Simulation summary

According to LDA, a neutral In antisite on the Al site (In_Al) (site 1 of 2) in ordered In0.4Al0.6P (space group Cm) (relative to the pure elements, supercell of 30 atoms) (remark: doubtful: it includes the strain energy of another functional's geometry) has an E_f of 0.79 eV.
At the GGA-PBEsol level, a (11-20)-oriented ordered Hg0.5Zn0.5S0.5Se0.5 surface (space group P3m1) (6.1 Å thick) shows an average nearest-neighbor distance of 2.394 Å, a separation of the film's two opposite outermost atomic planes of 4.827 Å and a min. internuclear distance of 2.252 Å.
At the revPBE level, a (11-20)-oriented ordered Mg0.5Hg0.5S surface (space group R3m) (8.3 Å thick) shows an ionization energy of 6.09 eV.
At the GGA-PBEsol level, a neutral Al antisite on the Ga site (Al_Ga) in ordered ScGa0.5Al0.5O3 (space group R3) (40-atom simulation cell) shows a calculated widest band gap in the vicinity of the Fermi level of 4.361 eV and a calculated HOMO-LUMO energy gap ΔEHL of 4.361 eV.
According to r²SCAN, a substitutional vanadium impurity at the Sn site in kesterite-type Cu2ZnSnS4 (1 of 4 replaced) has a lattice parameter along the a axis of 5.377 Å, a c-axis lattice parameter of 10.77 Å, an average distance from the dopant site to its 4 nearest neighbors of 2.279 Å and a relative variation of the volume per atom of -1.790 %.
According to MACE-MPA-0 (machine-learned potential), the (001) surface of LaYO3 (space group C2/m) (22.9 Å film) has a surface energy γ of 0.68 J m⁻².
At the GGA-PBE level, the (11-20) surface of VN (space group P63/mmc) (6.9 Å film) shows a surface energy γ of 2.77 J m⁻².
According to PW91, Ag3Sn (space group Pmmn) has an average DOS within approximately ±0.2 eV of the Fermi level of 0.275 states/eV per atom.
According to r²SCAN+D3(BJ), the (010) surface of In2AlP3 (space group Cc) (7.0 Å film) (remark: doubtful: it includes the strain energy of another functional's geometry) has a surface energy γ of 0.83 J m⁻².
At the GGA-PBEsol level, a (001)-oriented Sr2CuO3 surface (space group Immm) (6.3 Å thick) shows a surface energy γ of 0.65 J m⁻².
At the HSE06@PBE level, the (010) surface of SiSn (space group Amm2) (16.9 Å film, hydrogen-capped) shows a calculated direct band gap of 1.339 eV.
According to r²SCAN, Mg2SnSiN4 (space group Pc) has a highest zone-center phonon frequency of the computed cell of 844.7 cm⁻¹.
According to GGA-PBEsol, a (010)-oriented MoAg surface (space group P2_1/m) (12.3 Å thick) has an average nearest-neighbor distance of 2.539 Å, a separation of the film's two opposite outermost atomic planes of 10.49 Å and a min. internuclear distance of 2.325 Å.
At the GGA-PBEsol level, NaCl-type CaTe shows a lattice parameter along the a axis of 6.300 Å. In experiments on it, a = 6.348 Å (powder, X-ray diffraction).
According to HSE03, a substitutional Sb impurity at the Te site (Sb_Te) (site 5 of 5) in Cd5HgSTe5 (space group P3m1) (1 of 15 replaced) (remark: doubtful: the step to a band edge, which was taken from another method's bands, may not hold here) has a calculated HOMO-LUMO energy gap ΔEHL of 0.000 eV.
According to PET-OMAD-S (machine-learned potential), GeC3 (space group P-4m2) has a V/N of 8.5 Å^3/atom.